Calculated properties

Ti$_{2}$FeCo (No. 123) / mBEEF (remark: doubtful) / mean atomic volume: 13.1 Å³/atom
AlGaNb$_{2}$O$_{8}$ (No. 8), +1% [001] uniaxial strain / G0W0+BSE / binding energy E$_{bind}$ of the lowest momentum-direct exciton: 1.052 eV / lowest bright exciton energy: 4.972 eV / 589 nm refractive index with excitonic contributions included: 2.068
alpha-aluminum / PBEsol+D3(BJ) / mean atomic volume: 15.6 Å³/atom [experiment: volume = 16.60 Å³/atom (diffraction)]
calcium carbonate (CaCO$_{3}$) (No. 59), at the lattice parameters of SrCO$_{3}$ / r2SCAN+rVV10 / m$_{e}$*: 2.14 m0
zinc-blende Si$_{0.5}$Ge$_{0.5}$ / DFT (PBEsol) / mean atomic volume: 21.3 Å³/atom
HfTi$_{2}$W$_{2}$N$_{5}$ (No. 160) / DFT (r2SCAN) / formation enthalpy: -1.10 eV atom⁻¹
NaBaAgHfS4 (P-42c) / DFT (PBEsol) / formation enthalpy: -1.33 eV atom⁻¹
Ag$_{5}$InF$_{8}$ (No. 12) / DFT (PBEsol) (remark: doubtful: the gap is so narrow that the bands may be inverted) / m$_{e}$*: 0.54 m0
Al$_{4}$NP$_{2}$As (No. 25) / GFN1-xTB (tight binding) / bulk modulus B$_{0}$: 73 GPa
Au$_{4}$Cu$_{4}$Ge (No. 139) / DFT (r2SCAN) / bulk modulus B$_{0}$: 140 GPa
silicon carbide (SiC) (No. 82) / PBE0 / calculated minimum vertical band gap: 2.812 eV [experiment: SiC (cubic, F-43m): smallest direct gap = 6.0 eV (300 K)]
nickel oxide (NiO) (No. 64), at the lattice parameters of CuO / DFT (r2SCAN) / largest atomic spin magnetic moment: 1.670 μB [experiment: unstrained NiO (Fm-3m): ordered moment = 1.8 μB (for Ni, neutron diffraction)]